Computed values

According to DFT (r2SCAN), Fe₂PtNi in Pmmm, no. 47 has a net magnetization of 1.74 Bohr magnetons per atom.

According to DFT (PBEsol), CuInV₂O₆ in P4/mmm, no. 123 (remark: doubtful) has a net magnetization of 0.05 Bohr magnetons per atom.

At the DFT (LDA) level, Al₂Se₃ in P3̄m1, no. 164 shows a calculated lowest direct band-gap energy E_dir of 1.093 eV. When Al2Se3 (defect wurtzite, P63mc) is measured, the band gap is 3.1 eV (300 K).

According to DFT (PBEsol), Si₂N₂O in Cmc2₁, no. 36 (-2.4% biaxial strain in the (001) plane) has a V/N of 11.5 Å³ per atom. Measurements on unstrained Si2N2O (Cmc21) find a volume of 11.76 Å³/atom (diffraction).

According to SevenNet-0 (machine-learned potential), Pd₂NiCd in Pmm2, no. 25 has a formation enthalpy of -0.10 eV/atom.

According to PET-OMat-S (machine-learned potential), wurtzite MgTe (+1% biaxial strain in the (0001) plane) has a V/N of 34.9 Å³ per atom. As measured, unstrained MgTe (P63mc) has a volume of 32.42 Å³/atom (diffraction).

At the DFT (r2SCAN) level, LuGa₃O₆ in R3, no. 146 shows a directional harmonic mean hole mass ⟨1/mh*⟩⁻¹ of 2.620 m_0.

At the rev-vdW-DF2 level, Pd₂AuIn₂ in P3m1, no. 156 (remark: doubtful: it includes the strain energy of another functional's geometry) shows a formation enthalpy of -0.36 eV/atom.

According to DFT (PBEsol), a sheet of TaNbS2Se2 has a mean density of states in a window of roughly ±0.2 eV centred on EF of 0.719 states/eV per atom.

At the HSEsol level, tetragonal BaTiO₃ in P4mm, no. 99 (+1.6% biaxial strain in the (100) plane) shows a calculated Eg of 3.23 eV. Measurements on unstrained BaTiO3 (tetragonal, P4mm) find a band gap of 3.2 eV (approximate).

At the LAK level, Mo4Re in C2/m (+0.5% biaxial strain in the (001) plane) shows a mean density of states in a window of roughly ±0.2 eV centred on EF of 0.712 states/eV per atom.

At the EAM (force field) level, Cu₇Ni in Fm3̄m, no. 225 shows a B0 of 137 GPa.

At the DFT (LDA) level, a 2D form of ordered WS₀.₅Se₁.₅ (+1.6% uniaxial strain in its plane, at right angles to a shortest lattice vector) (remark: doubtful) shows an ionization energy of 5.71 eV.

At the DFT (PBEsol) level, ordered AgIn₀.₅Ga₀.₅Te₂ in I4̄, no. 82 shows a B0 of 47 GPa.

At the DFT (r2SCAN) level, ordered PtSe₀.₅Te₁.₅ in C2/m, no. 12 shows a mean density of states in a window of roughly ±0.4 eV centred on EF of 0.298 states/eV per atom.

According to WC, TiNiSi₄ in Amm2, no. 38 (at 4 GPa) has a mean density of states in a window of roughly ±0.2 eV centred on EF of 0.572 states/eV per atom.